First-principles data

Task: estimate the r2SCAN result for a (311)-oriented surface of MnRuTe in F-43m.
Answer: E<sub>surf</sub> 1.16 J m-2

Q: What does QSGW with the vertex give for ordered ZrTe<sub>0.5</sub>S<sub>1.5</sub> in P-3m1?
A: The E<sub>g</sub> (QSGW with vertex corrections) is 0.83 eV and the vertex-corrected QSGW direct band gap is 0.91 eV.

Task: estimate the HSE06 result for Li<sub>4</sub>CaMg<sub>2</sub>Si<sub>2</sub>N<sub>6</sub> in C2/m.
Answer: calculated smallest direct band-gap energy E<sub>g</sub>,dir 4.74 eV

Q: What does r2SCAN give for P4O6 in Cmcm?
A: The volume per atom is 18.0 Å³ per atom.
When P4O6 (P21/m) is measured, the volume is 16.60 Å³/atom (diffraction).

Q: What does r2SCAN give for Y<sub>2</sub>AlGeSi in Imm2?
A: The average vacancy-set energy is 1.94 eV.

Task: estimate the r2SCAN result for CaGe<sub>2</sub>O<sub>5</sub> in Pbam.
Answer: calculated energy band gap 3.78 eV

Q: What does an estimate of Ce³⁺'s light (PBEsol ΔSCF and a learned potential's force constants) give for Fr<sub>2</sub>CaAt<sub>4</sub> in I4/mmm?
A: The estimated Stokes shift for trivalent cerium is 0.19 eV and the predicted full width at half maximum of each of the two Ce³⁺ emission sub-bands at 300 K is 165 meV.

Q: What does PBEsol give for a (111)-oriented surface of LiCuAl<sub>2</sub> in F-43m?
A: The E<sub>surf</sub> is 0.87 J m-2.

Task: estimate the r2SCAN result for Cu<sub>16</sub>Be<sub>16</sub>H in I4/mmm (ISPIN = 1).
Answer: formation energy per atom -0.08 eV atom⁻¹

Task: estimate the r2SCAN result for Zr<sub>2</sub>Co<sub>3</sub>Al in P4<sub>3</sub>32.
Answer: B<sub>0</sub> 134 GPa

Task: estimate the HSEsol result for InHfF<sub>5</sub> in Cmcm.
Answer: calculated smallest direct band-gap energy E<sub>g</sub>,dir 2.66 eV, calculated band-gap energy (incl. SOC) 2.64 eV, crystal density 4.86 g/cm³ and energy relative to competing phases 56 meV per atom

Q: What does r²SCAN+rVV10, without spin-orbit coupling, at 300 K give for CdBeTe2 in Pna21?
A: The DOS effective mass of electrons m<sub>de</sub> is 1.26 m₀ and the hole density-of-states effective mass is 0.89 m₀.

Q: What does r²SCAN+rVV10 give for Mg<sub>2</sub>SiSe<sub>4</sub> in Pnma?
A: The volume per atom is 23.1 Å³ per atom.

Q: What does r2SCAN give for helium in an interstitial position in LuNb<sub>3</sub>O<sub>6</sub> in R-3?
A: The total magnetic moment of the cell with one extra He atom relative to the pristine cell is 0.00 μ_B.

Task: estimate the r2SCAN result for PdPtCu in P3m1.
Answer: crystal density 14.39 g/cm³, energy relative to competing phases 26 meV per atom, energy of cohesion 4.66 eV atom⁻¹ and DOS(E<sub>F</sub>) 1.05 per eV per atom

Task: estimate the harmonic phonons in HSE06 (with PBEsol+U's Born charges) result for pyrochlore Lu<sub>2</sub>V<sub>2</sub>O<sub>7</sub> in Fd-3m.
Answer: lowest ω<sub>opt</sub>(Γ) from HSE06 (< 0 if imaginary) 29 cm-1, maximum HSE06 phonon frequency at Γ (no NAC) 790 cm-1, HSE06-calculated lowest vibrational frequency among modes that double the unit cell (negative for an unstable mode) 29 cm-1, frequency of the most unstable phonon mode in HSE06 (negative, or 0 if all modes are stable) 0 cm-1, maximum phonon frequency (HSE06) 814 cm-1 and HSE06 mean phonon frequency ⟨ω⟩ 338 cm-1

Q: What does r²SCAN+rVV10 give for Mg(BF4)2 in P-3m1?
A: The volume per atom is 11.2 Å³ per atom.

Q: What does SCAN give for ZnAl<sub>2</sub>SnP<sub>4</sub> in I-4?
A: The formation energy per atom is -0.49 eV atom⁻¹.

Q: What does HSE06 give for dolomite-type BaSn(BO<sub>3</sub>)<sub>2</sub>?
A: The smallest HSE06 direct gap between the first and second conduction bands near the band edge (up to 5 eV) is 2.14 eV.

Q: What does r2SCAN give for Ru2TaGe in I4/mmm?
A: The formation energy per atom is -0.36 eV atom⁻¹.

Q: What does HSE06 give for KSr<sub>4</sub>GaAs<sub>2</sub>Te<sub>3</sub> in P4<sub>2</sub>/m?
A: The calculated smallest direct band-gap energy E<sub>g</sub>,dir is 2.18 eV and the calculated band-gap energy (incl. SOC) is 1.87 eV.

Task: estimate the r2SCAN result for La3BiO3 in C2/m.
Answer: formation energy per atom -3.04 eV atom⁻¹

Task: estimate the the study of a defect in HSE06 (on r²SCAN's structures) result for fluorine at the oxygen position in low-temperature monoclinic BiPO<sub>4</sub>.
Answer: dopant donor level below the CBM (HSE06) 0.98 eV, HSE06 acceptor ionisation energy of the defect, measured from the top of the valence band 4.34 eV and HSE06 energy separation between the deepest defect level and the nearest band edge 0.98 eV

Task: estimate the r²SCAN+U result for Cu<sub>3</sub>Al<sub>2</sub>IrO<sub>6</sub> in C2/m.
Answer: rigidity modulus 71 GPa and Young modulus 190 GPa

Q: What does r2SCAN give for a (211)-oriented surface of LaCrB4 in No. 55?
A: The E<sub>surf</sub> is 1.99 J m-2.

Q: What does r²SCAN+rVV10 give for a (111)-oriented surface of Heusler Ru<sub>2</sub>TaGa?
A: The E<sub>surf</sub> is 3.55 J m-2.

Task: estimate the r²SCAN+rVV10 result for Th<sub>2</sub>BiSe in R-3m.
Answer: net spin moment 0.00 μB per atom

Q: What does r2SCAN give for the (11-23) surface of Ta4NbRe5 in R-3m?
A: The work function φ is 4.31 eV.

Q: What does HSE06 give for GdGa18B5N24 in P1?
A: The calculated energy band gap is 3.28 eV.

Q: What does r²SCAN+rVV10 give for BeNiO<sub>3</sub> in C2/m?
A: The formation energy per atom is -1.68 eV atom⁻¹.

Task: estimate the r2SCAN result for PbZrO<sub>4</sub> in I4<sub>1</sub>/a.
Answer: net spin moment 0.00 μB per atom

Q: What does r2SCAN give for V<sub>5</sub>Ge<sub>3</sub> in P6<sub>3</sub>/mcm?
A: The net spin moment is 0.20 μB per atom.